Calculated properties

1. Ni2Pt2GeSi3 (Pm, monoclinic), +0.8% [010] uniaxial strain: PBE E(ε) − E(0) 0.333 meV atom⁻¹, uniaxial stress (tension positive) 0.834 GPa
2. Ta2MoC3 (I4/mmm, tetragonal), -3% [100] uniaxial strain: PBE average volume per atom 11 Å3/atom
3. barium hexaboride (BaB6) (Pm-3m, cubic), (110) in-plane biaxial strain of -3.6%: PBE+D3(BJ) lowest zone-center optical phonon frequency (negative if imaginary) 187.5 cm^-1
4. Zn4Sn2SiGeN8 (P1), -1% biaxial strain in the (001) plane: PBE0@PBE calculated minimum direct energy gap 3.142 eV
5. KScPb2O6 (Amm2, orthorhombic), at the lattice parameters of KScTi2O6: r²SCAN (remark: doubtful) hole effective mass (harmonic mean over directions) 1.398 m_e
6. TiVSi4 (Amm2, orthorhombic), -1.5% [001] uniaxial strain: PET-OMat-S (machine-learned potential) E(ε) − E(0) 1.586 meV atom⁻¹, uniaxial stress (tension positive) -2.545 GPa
7. indium phosphide (InP) (P4/nmm, tetragonal): r2SCAN+rVV10 (remark: doubtful) total DOS at the Fermi energy 0.227 states/eV per atom, avg. Fermi velocity vF 3.588 10⁵ m/s
8. Zn2GeSiN4 (P2_1, monoclinic), -2% [100] uniaxial strain: HSE06@PBE calculated band-gap energy 3.9 eV
9. L12 Fe3Ni, at p = 3 GPa: EAM (force field) average volume per atom 11 Å3/atom
10. Ge3Si11 (Imm2, orthorhombic), at p = 6 GPa: PBE effective mass of electrons 0.28 m_e
11. 2H-tungsten diselenide (P6_3/mmc, hexagonal): r2SCAN+rVV10 density 9.153 g cm⁻³, mean nearest-neighbour (NN) spacing 2.530 Å, length of lattice vector a 3.300 Å, cell parameter along the c axis 13.15 Å, mean bond length between the Se site and its 3 nearest neighbours 2.530 Å [measured: density 9.2 g/cm³, a = 3.286 Å (2H)]
12. SnSi4C5 (R3m), +1.5% biaxial strain in the (0001) plane: GFN1-xTB (tight binding) hole effective mass (harmonic mean over directions) 1.242 m_e, E(ε) − E(0) 7.810 meV atom⁻¹, ⟨σ∥⟩ (tension positive) 7.011 GPa
13. Na2Te (Fm-3m): GW (G0W0 from PBE) calculated minimum direct energy gap 3.400 eV
14. Co3NiSi4 (R3, rhombohedral): LDA average volume per atom 10 Å3/atom
15. MgSnN2 (P3m1): r²SCAN G_VRH 62.98 GPa, Young's modulus E in the Hill approximation 162.1 GPa, C11 230.2 GPa, C12 95.05 GPa, C13 71.61 GPa, C33 206.8 GPa
16. AgVO3 (Fd-3m): PW91 effective mass of electrons 0.54 m_e
17. ordered Si0.5Ge0.5 (P-3m1, trigonal): LDA bulk modulus 85 GPa
18. ordered W0.5Mo0.5O3 (P2_1, monoclinic), +1.5% [100] uniaxial strain: PBEsol (remark: doubtful: the cells may differ in a second way, such as a distortion that only some of them made, so their differences needn't come from the stated change) hole effective mass (harmonic mean over directions) 1.879 m_e, E(ε) − E(0) 0.806 meV atom⁻¹
19. Tl-2201 (Tl-2201) (I4/mmm, tetragonal), (100) in-plane biaxial strain of +1.5%: PBE (remark: doubtful) DOS within ~0.4 eV of EF 0.120 states/eV per atom, ⟨σ∥⟩ (tension positive) 1.830 GPa, spin polarization ratio near the Fermi energy -8.06 %
20. Ga3Al4P2As5 (Cm): LDA calculated band-gap energy 1.3 eV
21. Mg5ZnO6 (P31m), at 20 GPa: PBEsol lowest zone-center optical phonon frequency (negative if imaginary) 145.7 cm^-1, average high-frequency dielectric constant 3.142, directionally averaged long-wavelength refractive index 1.773, birefringence (ne − no) 0.025
22. LuNiC2 (Amm2, orthorhombic): PBE density 9.169 g cm⁻³, mean nearest-neighbour (NN) spacing 1.817 Å, length of lattice vector a 3.481 Å, cell length b 4.496 Å, cell parameter along the c axis 5.964 Å, mean bond length between the Ni site and its 4 nearest neighbours 1.952 Å [measured: a = 3.447, b = 4.473, c = 5.979 Å (orthorhombic CeNiC2-type, Amm2 setting, powder XRD, on the paper's own axes)]
23. WTiV2O8 (C2/m, monoclinic), +4.5% [100] uniaxial strain: PET-OMat-S (machine-learned potential) average volume per atom 11 Å3/atom
24. Zr2Rh (I4/mcm): PET-MAD-S 1.6 (machine-learned potential) average volume per atom 20 Å3/atom